Simulation summary

LiCu2GaS4 in I-4
functional: r²SCAN
remark: the magnetic order is undecided
maximum on-site magnetic moment: 0.20 μB
Js: 0.07 T
absolute value of the spin polarization at EF: 8 %
min(E_non-FM) − EFM: 3 meV per magnetic atom

NbTaCa2O4F2 in Pm, temperature: 300
functional: Boltzmann equation in r²SCAN
κl,avg (300 K, phonon BTE, r2SCAN): 7.73 W/m-K
lattice thermal conductivity along the least conductive direction at 300 K (r2SCAN): 2.38 W/m-K
lattice thermal conductivity anisotropy κ_max/κ_min at 300 K (r2SCAN): 4.4
mean relative phonon linewidth at 300 K (r2SCAN): 1.5 %
off-diagonal fraction κOD/κL at 300 K (BTE, r2SCAN): 10.49 %

Re4NbTa5 in P4/mmm, (111) surface plane
functional: r²SCAN
γ_surf: 3.41 J/m^2

Co2BeS4 in Fd-3m, temperature: 300
functional: HSE
lattice thermal conductivity along the c axis at 300 K (BTE, HSE06): 53.32 W/m-K

Cd2TeO5 in Cmcm
functional: r²SCAN
bulk elastic modulus: 131 GPa

Al2GeSe in P-4m2
functional: HSE
calculated energy gap: 1.18 eV

Sr2CuO2F2 in I4/mmm
functional: HSE
remark: without scattering by spins
lattice contribution to the a-axis thermal conductivity at 300 K (HSE06 + BTE): 7.98 W/m-K
lattice thermal conductivity κb at 300 K from HSE06 BTE calculations: 7.98 W/m-K
lattice thermal conductivity along the c axis at 300 K (BTE, HSE06): 4.41 W/m-K
mean phonon thermal conductivity κph at 300 K for isotopically pure material (Boltzmann transport, HSE06): 6.81 W/m-K
κL along the highest-κL direction (BTE, HSE06, 300 K): 7.98 W/m-K

TiBa3Te5 in Imm2
functional: r²SCAN+rVV10
density ρ: 6.05 g/cm3
energy relative to competing phases: 43 meV atom⁻¹
cohesive energy: 4.32 eV atom⁻¹

Mn2GeSi in P21
functional: r²SCAN
magnetic moment per atom: 1.06 Bohr magnetons per atom
experimental value: MnSi0.5Ge0.5 (alloy, B20 cubic chiral, P213): saturation moment per atom 0.5 μB (high-field magnetization)

Be12SiB6 in Cm
functional: r²SCAN
density ρ: 2.23 g/cm3
energy relative to competing phases: 31 meV atom⁻¹
cohesive energy: 4.62 eV atom⁻¹
N(EF): 0.13 per eV per atom

Ba3LaZr2Ti2N8 in Cm
functional: r²SCAN+rVV10, for the best-conducting or the mean polarisation
energy of the first plasmon for the polarisation of highest conductivity or averaged over polarisations: 0.98 eV

GeSiB2As4O13 in P1
functional: HSE
calculated minimum direct energy gap: 5.84 eV
calculated band gap with SOC: 5.81 eV
density ρ: 2.55 g/cm3
energy relative to competing phases: 36 meV atom⁻¹

ZnNa2I4 in Pnma
functional: r²SCAN+rVV10
magnetic moment per atom: 0.00 Bohr magnetons per atom

Fe5O6 in P21/c
functional: r²SCAN+U
maximum on-site magnetic moment: 3.90 μB
Js: 0.00 T
min(E_non-FM) − EFM: -97 meV per magnetic atom

Cu4KSe3 in P4/mmm, (102) surface plane
functional: r²SCAN
γ_surf: 0.25 J/m^2

AlMgNOF6 in Ima2
functional: HSE
calculated minimum direct energy gap: 4.43 eV

BiZn2Sb3 in P21/c, (100) surface plane
functional: r²SCAN
E_vac − E_VBM: 4.15 eV

SiSF8 in R3m
functional: HSE
calculated minimum direct energy gap: 7.12 eV

SnNaK3 in I-43m
functional: r²SCAN
magnetic moment per atom: 0.00 Bohr magnetons per atom

Re4W3Al4NaO27 in P21
functional: r²SCAN
ΔEf: -2.30 eV atom⁻¹

Ta2B (ditantalum boride) in I4/m
functional: r²SCAN
ΔEf: -0.59 eV atom⁻¹

AlTa4HfGe2 in I4/mcm
functional: r²SCAN
density ρ: 13.02 g/cm3
energy relative to competing phases: 83 meV atom⁻¹
cohesive energy: 6.60 eV atom⁻¹
N(EF): 0.43 per eV per atom

NdPrTe2 in R-3m
functional: r²SCAN+rVV10
G-modulus: 25 GPa
elastic modulus: 66 GPa

SrGa2O4 (strontium gallate) in P21
functional: r²SCAN
density ρ: 4.78 g/cm3
energy relative to competing phases: 7 meV atom⁻¹
cohesive energy: 5.14 eV atom⁻¹

Ag4SrSb2 in R-3m
functional: r²SCAN+rVV10
mean atomic volume: 23.0 A^3/atom
experimental value: volume 23.19 Å³/atom (295 K, diffraction)

AgBiTeSe in R3m
functional: HSE06+D3
energy relative to competing phases: 17 meV atom⁻¹

TiHg2O4 in Fddd
functional: r²SCAN+U
mean atomic volume: 15.7 A^3/atom

TaY3O7 in C2221
functional: HSE
calculated minimum direct energy gap: 5.42 eV

Hf3TaNi2 in Fd-3m
functional: r²SCAN, at 300 K with vibrations
V(300 K) from r2SCAN with phonon contributions: 17.43 A^3/atom

Nb10Ta5Ba2O32 in P-1, gap: HSE06, wavelength: 248, period: 100, width: 30, height: 150
functional: r²SCAN, with independent particles
film refractive index at 248 nm: 3.01
imaginary part of the film's refractive index at 248 nm: 1.37

ThAlGa3CaN6 in P1
functional: GGA-PBEsol
calculated minimum direct energy gap: 2.48 eV

K8CsBr in I4/mmm, (105) surface plane
functional: r²SCAN+rVV10
remark: perhaps lowered by a distortion
γ_surf: 0.15 J/m^2